TiNi7 (P-6m2) by mBEEF -> degree of spin polarisation around EF -63.49 %, largest single-site spin moment (m_max) 0.741 Bohr magnetons
NaMoF6 (Fm-3m) by r2SCAN+rVV10 -> degree of spin polarisation around EF 100 %, largest single-site spin moment (m_max) 0.887 Bohr magnetons
UNi2Ge2 (I4/mmm) by DFT-PBEsol (remark: not the ground state) -> degree of spin polarisation around EF 55.07 %
CsTlRuF6 (F-43m) by DFT-PBEsol -> degree of spin polarisation around EF -100 %, largest single-site spin moment (m_max) 1.506 Bohr magnetons
Ba2Ti2O5 (Pmmm) by DFT-PBEsol (remark: doubtful) -> degree of spin polarisation around EF 16.96 %
Co6Li2CdSi3 (Cmmm), on the lattice of Co6Zn2CdSi3 by HISS -> degree of spin polarisation around EF -1.61 %, largest single-site spin moment (m_max) 1.403 Bohr magnetons
HfCoPdIn (F-43m) by DFT (LDA) (remark: doubtful) -> degree of spin polarisation around EF -9.39 %, largest single-site spin moment (m_max) 0.479 Bohr magnetons
Ba3CoNb2O9 (P-3m1) by DFT (r2SCAN) -> degree of spin polarisation around EF -100 %, largest single-site spin moment (m_max) 2.692 Bohr magnetons; vs lab value: ordered moment 0.97 μB (for Co, 0.24 K, neutron powder diffraction)
IrMn7 (Fm-3m), +1% uniaxial strain along [001], other dimensions held by DFT-PBEsol -> degree of spin polarisation around EF 1.81 %, largest single-site spin moment (m_max) 0.040 Bohr magnetons, strain energy Es 1.428 meV atom⁻¹, uniaxial stress (tension positive) 4.476 GPa
FeCo4In5 (P4/mmm) by DFT (r2SCAN) (remark: doubtful) -> degree of spin polarisation around EF -38.70 %
Fe7Ru (Fm-3m) by DFT (r2SCAN) -> degree of spin polarisation around EF -53.62 %, largest single-site spin moment (m_max) 2.996 Bohr magnetons
CoNiCl6 (R-3m) by rev-vdW-DF2 -> degree of spin polarisation around EF 44.79 %, largest single-site spin moment (m_max) 0.773 Bohr magnetons, relative energy E_rel (reference: P-31m ordering) -0.103 meV atom⁻¹
RhPt5Ni4 (P4/mmm) by DFT (r2SCAN) -> degree of spin polarisation around EF -51.95 %, largest single-site spin moment (m_max) 0.978 Bohr magnetons
Ba2CoB2O6 (R-3m), +3.6% biaxial strain in the (0001) plane, other dimensions held by DFT-PBEsol -> degree of spin polarisation around EF -99.98 %, largest single-site spin moment (m_max) 2.588 Bohr magnetons, strain energy Es 30.36 meV atom⁻¹, direction-averaged in-plane stress σip (positive for tension) 10.63 GPa
DyCo3B2 (P6/mmm) by DFT-PBEsol -> degree of spin polarisation around EF -68.27 %, largest single-site spin moment (m_max) 4.862 Bohr magnetons
CaV2S4 (Pnma) by DFT-PBEsol -> degree of spin polarisation around EF 86.78 %, largest single-site spin moment (m_max) 1.628 Bohr magnetons
Y2FeAu (P4/mmm), -1.5% biaxial strain in the (001) plane by DFT (r2SCAN) -> degree of spin polarisation around EF -24.58 %
Cr3Fe (Cmcm), -2.4% biaxial strain in the (001) plane by DFT-PBEsol -> degree of spin polarisation around EF 49.75 %, largest single-site spin moment (m_max) 1.043 Bohr magnetons, strain energy Es 19.92 meV atom⁻¹, direction-averaged in-plane stress σip (positive for tension) -12.38 GPa
Y2TiIrSi2 (P-4m2) by DFT (r2SCAN) -> degree of spin polarisation around EF 35.69 %, largest single-site spin moment (m_max) 0.371 Bohr magnetons
CaCo2Ge2 (I4/mmm), on the lattice of CaCo2Sn2 by HISS -> degree of spin polarisation around EF -33.38 %, largest single-site spin moment (m_max) 2.381 Bohr magnetons
Ce2Co2PbGeH2 (P4mm) by DFT-PBEsol -> degree of spin polarisation around EF 39.01 %, largest single-site spin moment (m_max) 0.335 Bohr magnetons
Ti4NbCo5 (P4/mmm), at 8 GPa by DFT-PBEsol -> degree of spin polarisation around EF 10.37 %
FePdS2 (P-6m2), at 16 GPa by DFT (r2SCAN) (remark: doubtful) -> degree of spin polarisation around EF 25.97 %, largest single-site spin moment (m_max) 2.243 Bohr magnetons, orbital magnetic moment of the most magnetic element 0.029 Bohr magnetons
Sc4ZrFe5 (P4/mmm), at 2 GPa by DFT (r2SCAN) -> degree of spin polarisation around EF -57.74 %, largest single-site spin moment (m_max) 2.573 Bohr magnetons
RbReF6 (R-3m) by DFT (r2SCAN) -> degree of spin polarisation around EF 100 %, largest single-site spin moment (m_max) 1.685 Bohr magnetons
MnTe2 (Fd-3m) by r2SCAN+rVV10 (remark: doubtful: differences from other cells or methods may come from unequal k-meshes, smearings or other settings) -> degree of spin polarisation around EF 60.06 %
Ag7Ni2 (I4/mmm), started as Immm by DFT (r2SCAN) (remark: doubtful) -> degree of spin polarisation around EF -44.94 %
ScInGaTiO6 (R3), on the lattice of ScInGaCrO6 by DFT (r2SCAN) -> degree of spin polarisation around EF 95.65 %, largest single-site spin moment (m_max) 0.721 Bohr magnetons
TiMnTe8 (P422) by r2SCAN+rVV10 (remark: doubtful) -> degree of spin polarisation around EF 37.27 %
Mo4GaTe4Se4 (F-43m) by DFT-PBEsol (remark: doubtful: the smearing may have much effect on the result) -> degree of spin polarisation around EF -5.60 %, largest single-site spin moment (m_max) 0.141 Bohr magnetons
Fe (Fm-3m), +1.5% uniaxial strain along [111], other dimensions held by GW (G₀W₀@PBE) -> degree of spin polarisation around EF -3.74 %
Co2Ga2Se5 (P-3m1) by rVV10 -> degree of spin polarisation around EF 91.39 %, largest single-site spin moment (m_max) 1.022 Bohr magnetons